When AgCuS (stromeyerite, Cmcm) at ambient pressure is measured, the density is 6.26 g/cm³. When AgCuS (silver copper sulfide) (P4/nmm) (at 8 GPa) is calculated with DFT (PBEsol), the unit-cell edge length a is 3.807 Å, the length of lattice vector c is 5.956 Å, the D_calc is 7.828 g cm⁻³, the avg. NN distance r_NN is 2.428 Å, the distance from silver to the closest atom in its first coordination shell is 2.501 Å and the maximum distance from Ag to its first-shell neighbors is 2.766 Å.

We ran DFT (PBEsol) on SrSnO2 (P21/m) (+1.5% [001]/[010] shear strain) and found that its average electron effective mass is 0.94 m0.

We ran PET-MAD-S 1.6 (machine-learned potential) on Cs2WF4Cl2 (P4/mmm) (remark: doubtful: it relaxed to a cell whose proportions differ from the given one's by over 8%) and found that its C11 is 80.51 GPa, its C12 is 12.82 GPa, its C13 is 12.97 GPa, its C33 is 16.49 GPa and its C44 is 10.80 GPa.

We ran DFT (PBE) on KWN2F (P4/mmm) and found that its atomic volume is 13 Å^3/atom.

In the lab, Cs2LiVS4 (Fddd) shows a = 5.832, b = 13.61, c = 24.177 Å (diffraction, on the paper's own axes). We ran r2SCAN meta-GGA on Cs2LiVS4 (Fddd) and found that its unit-cell edge length a is 5.878 Å, its unit cell dimension b is 13.84 Å, its length of lattice vector c is 24.58 Å, its D_calc is 3.002 g cm⁻³ and its avg. NN distance r_NN is 2.539 Å.

In the lab, LiNbO3 (R-3c) shows a volume of 10.29 Å³/atom (diffraction). We ran SevenNet-0 (machine-learned potential) on paraelectric LiNbO3 (R-3c) and found that its atomic volume is 11 Å^3/atom.

When GeSi2O6 (C2) is calculated with DFT (PBE), the theoretical minimum direct band gap is 4.589 eV.

When a nanosheet of SnZnSSe is calculated with DFT-LDA, the avg. NN distance r_NN is 2.375 Å, the thickness t measured between outermost atomic centres is 2.600 Å, the unit-cell edge length a is 3.883 Å, the unit cell dimension b is 4.496 Å and the ⟨d_NN⟩ (Zn site, 3-fold coordination) is 2.290 Å.